| Crystal | Space group | System | experimental value | Method | Remark | Result |
|---|---|---|---|---|---|---|
| TiTaRu2 | P4/mmm, tetragonal | - | - | MACE-MPA-0 (machine-learned potential) | - | elastic modulus C44 66.95 GPa; isotropic Poisson ratio (VRH) 0.380; longitudinal wave velocity of the polycrystalline aggregate 5.067 km s⁻¹; polycrystalline transverse sound velocity 2.231 km s⁻¹; Debye temperature from elastic constants 303.0 K |
| gallium(III) arsenide | - | applied [110]–[001] shear of +2.25% | unstrained GaAs (cubic, F-43m): band gap 1.42 eV (direct) | GW (G₀W₀@PBE) | - | theoretical lowest direct bandgap 1.096 eV |
| D022 NbPd3 | I4/mmm, tetragonal | applied [001]–[110] shear of +1.2% | - | PBEsol | - | DOS within ~0.2 eV of EF 0.465 states/eV per atom; mean Fermi velocity ⟨vF⟩ 4.590 10⁵ m/s; strain energy 0.824 meV atom⁻¹; τ 1.475 GPa |
| A15 V3Si | Pm-3n | - | bulk modulus 176.37 GPa (298 K, adiabatic) | PBEsol | - | K0 209 GPa |
| VFeSb | F-43m | at 2 GPa | - | GW (G₀W₀@PBE) | - | theoretical bandgap energy 0.47 eV |
| rocksalt potassium hydride | - | - | - | LDA | - | theoretical bandgap energy 3.06 eV |
| magnesia | - | - | band gap 7.8 eV (rock-salt, approximate) | PBE+D4 | - | theoretical bandgap energy 4.68 eV |
| Li3Sb | Fm-3m | at 3 GPa | Li3Sb (β, Fm-3m) at ambient pressure: band gap 1.25 eV | PBEsol | - | theoretical bandgap energy 0.76 eV |
| YScInN3 | I4mm, tetragonal | - | - | PBEsol | - | elastic modulus C13 121.3 GPa; elastic modulus C33 276.2 GPa; elastic modulus C44 116.7 GPa; isotropic Poisson ratio (VRH) 0.242; longitudinal wave velocity of the polycrystalline aggregate 7.194 km s⁻¹; polycrystalline transverse sound velocity 4.195 km s⁻¹ |
| B6P | R-3m | - | - | LDA | - | volume 8.5 Å³ per atom |
| YTiSn | P4/nmm, tetragonal | - | - | PBEsol | - | bulk resistivity × MFP, c direction 40.81 10⁻¹⁶ Ω m²; isotropic Poisson ratio (VRH) 0.306 |
| indium metal | I4/mmm, tetragonal | +1.5% (110) biaxial strain, out-of-plane dimension fixed | - | PET-OMAD-S (machine-learned potential) | doubtful | strain energy 2.868 meV atom⁻¹; mean in-plane stress σ∥ (positive = tensile) 1.147 GPa |
| AgCuAl2 | P3m1, trigonal | - | - | EAM (force field) | doubtful: it relaxed to a cell whose proportions differ from the given one's by over 8%; without LO-TO splitting | highest optical phonon frequency at Γ 278 cm-1 |
| cubic zinc(II) sulfide | - | -1.2% (001) biaxial strain | unstrained ZnS (F-43m): volume 19.78 Å³/atom (diffraction) | r²SCAN | - | volume 19.4 Å³ per atom |
| Zr2HfC3 | P-3m1 | - | - | rev-vdW-DF2 | - | DOS within ~0.2 eV of EF 0.147 states/eV per atom |
| NiIr3 | P4/mmm | - | - | PBE | - | DOS within ~0.2 eV of EF 1.084 states/eV per atom; mean Fermi velocity ⟨vF⟩ 4.161 10⁵ m/s |
| Y2InN3 | P-3m1, trigonal | at the lattice parameters of Sc2InN3 | - | PBE | - | theoretical lowest direct bandgap 1.621 eV |
| TiNbB | P3m1, trigonal | - | - | PBE | - | DOS within ~0.2 eV of EF 0.769 states/eV per atom; mean Fermi velocity ⟨vF⟩ 2.572 10⁵ m/s |
| lithium fluoride | - | under uniaxial strain of +1% in the [001] direction | - | PBEsol | - | strain energy 0.137 meV atom⁻¹; σ_uniaxial (tensile > 0) 1.032 GPa |
| ZrPd2 | I4/mmm | - | - | PBEsol | without LO-TO splitting | highest optical phonon frequency at Γ 182 cm-1 |
| MoSiAs | P4/nmm | - | - | PBEsol | - | ab-plane ρ × λ 12.28 10⁻¹⁶ Ω m²; bulk resistivity × MFP, c direction 12.44 10⁻¹⁶ Ω m²; isotropic Poisson ratio (VRH) 0.283; longitudinal wave velocity of the polycrystalline aggregate 6.375 km s⁻¹; polycrystalline transverse sound velocity 3.506 km s⁻¹; Debye temperature from elastic constants 470.9 K |
| PtS | P42/mmc | at 7.5 GPa | PtS (P42/mmc) at ambient pressure: optical gap 0.8 eV (298 K) | HSE06@PBE | - | theoretical lowest direct bandgap 1.767 eV |
| NbWGe4 | P4/mmm, tetragonal | - | - | PBE | - | DOS within ~0.2 eV of EF 0.322 states/eV per atom |
| MgBNi3 | Pm-3m | on the lattice of MgCNi3 | - | PBEsol | - | DOS within ~0.2 eV of EF 0.730 states/eV per atom; largest single-site spin moment (m_max) 0.000 μB |
| B2AsSb | P-4m2, tetragonal | - | - | PBE0 | - | theoretical bandgap energy 2.11 eV |
| Rb4ClF3 | Pm-3m, cubic | - | - | PBEsol | - | density 3.423 g cm⁻³; mean nearest-neighbour (NN) spacing 2.975 Å; a-axis length 5.950 Å; mean bond length at the Cl site for 6-fold coordination 2.975 Å; mean bond length at the F site for 6-fold coordination 2.975 Å |
| delta-TiCu | P4/mmm, tetragonal | - | volume 14.08 Å³/atom (diffraction) | PBEsol | - | volume 13.6 Å³ per atom |
| lutecium | P63/mmc, hexagonal | +1% (0001) biaxial strain | unstrained Lu (P63/mmc): resistivity 76.6 μΩ cm (in the basal plane, 295 K, handbook value), resistivity 34.7 μΩ cm (single crystal, along c, 298 K), electron–phonon coupling constant 0.31 | r²SCAN | - | lowest zone-center optical phonon frequency (negative if imaginary) 68.55 cm-1; basal-plane resistivity due to electron-phonon scattering at 300 K 69.40 μΩ cm; e-ph resistivity at 300 K (I ∥ c) 30.44 μΩ cm; electron-phonon coupling constant λ 0.611; electronic mean free path at T = 300 K 2.439 nm |
| InAuPdSn | P3m1 | - | - | PET-MAD-S 1.6 (machine-learned potential) | - | K0 89 GPa |
| tetragonal zirconium(II) hydride | - | - | volume 9.09 Å³/atom (diffraction) | r²SCAN | - | volume 9.2 Å³ per atom |
| InGaAlN3 | P3m1 | -2.4% biaxial strain in the (0001) plane | - | PBEsol | - | volume 11.9 Å³ per atom |
| TiTaCu2 | P4/mmm, tetragonal | - | - | PET-OMat-S (machine-learned potential) | - | lowest zone-center optical phonon frequency (negative if imaginary) 120.9 cm-1 |